Calculated properties

formula; symmetry; method; result; expt.
Br₅Cs₂IZr; No. 107; r2SCAN+rVV10 shifted to the HSE06 gap; "n_∞ 1.95; electronic dielectric constant 3.80; index of refraction at 589 nm 2.03; birefringence in the long-wavelength limit 0.033; birefringence (λ = 589 nm) 0.051; Abbe's number 14"; -
calcium chromium fluoride Ca₂CrF₆; No. 14; HSE; magnitude of the largest Cr magnetic moment within atomic spheres 3.14 Bohr magnetons; -
NiAu2(NH3)2(CN)4; C2/c; r2SCAN+rVV10; mean atomic volume 13.3 Å³ per atom; volume = 14.01 Å³/atom (90 K, diffraction)
F₇GeK₃; No. 127; r2SCAN + SOC; "spin splitting ΔE_VB 0.00 meV; k-linear spin-splitting coefficient of the valence band 0.00 eV Å; conduction-band spin splitting 0.00 meV; SOC-induced spin-splitting parameter α (conduction band) 0.00 eV Å"; -
NiSbF5; P-1; r2SCAN+U; maximum sphere-projected spin moment 1.74 Bohr magnetons; -
Ca3Cu7Al2; R-3m; r²SCAN; bulk modulus B_0 80 GPa; -
scandium cobalt antimonide ScCoSb; No. 189; r2SCAN + SOC; "orbital contribution to the Co magnetic moment with spins oriented along the c axis 0.056 Bohr magnetons; μ_orb of Co (spins ∥ a) 0.059 Bohr magnetons"; -
CrFe₁₄Ir intermetallic; No. 65; r²SCAN; formation energy per atom -0.03 eV atom⁻¹; -